DFT results

We ran HSE06+D3 on monoclinic ordered GaSe0.5S0.5 (space group Cm) and found that its calculated E_g^dir is 2.713 eV. Experiment gives C8H8Fe2N8O4S2 (P-1) at ambient pressure a volume of 12.20 Å³/atom (183 K, diffraction). We ran rVV10 on C8H8Fe2N8O4S2 (space group P-1) (at 0.5 GPa) (remark: doubtful: the cell isn't fully relaxed) and found that its volume per atom is 11.8 Å³ per atom. When Ge3Si3N8 (space group C2) is calculated with HSE06 hybrid DFT (remark: doubtful: two programs disagree under PBEsol), the E_form is -0.62 eV atom⁻¹. When trigonal VMo2Si3C6 (space group P3m1) (+2% uniaxial strain along [1-100]) is calculated with mBEEF, the DOS within ~0.4 eV of E_F is 0.296 states/eV per atom, the energy difference ΔE with respect to the unstrained lattice is 4.060 meV per atom and the axial stress under uniaxial loading (tensile positive) is 5.848 GPa. We ran HSE06 hybrid DFT on orthorhombic Ni2SbAsO8 (space group Imm2) and found that its E_form is -1.16 eV atom⁻¹. We ran optPBE-vdW on InSnTe (space group R-3m) and found that its volume per atom is 38.2 Å³ per atom. We ran WC on hexagonal TlCoCl3 (space group P63/mmc) (spins 90° spiral) and found that its largest local spin magnetic moment μ_spin is 2.374 μB and its E − E(parallel-spin start) is 48.06 meV per Co atom. When orthorhombic PdPt2AgO6 (space group Cmmm) (+2.4% biaxial strain in the (001) plane) is calculated with r2SCAN meta-GGA, the cell parameter a is 7.402 Å, the unit cell dimension b is 10.59 Å, the lattice parameter c is 3.065 Å, the calculated density is 9.680 g/cm^3, the mean nearest-neighbour (NN) spacing is 2.061 Å and the shortest Ag–neighbor distance in the first coordination shell is 2.351 Å.